Ag2AsS2 (Pc): theory against experiment

Volume. Calculations give 21.48 Å³/atom with r²SCAN and 20.91 Å³/atom with r²SCAN+rVV10. Measurements give 21.05 Å³/atom (diffraction).

Density. Calculations give 5.64 g/cm³ with r²SCAN+rVV10 and 5.48 g/cm³ with r²SCAN. Measurements give 5.61 g/cm³ (dervillite).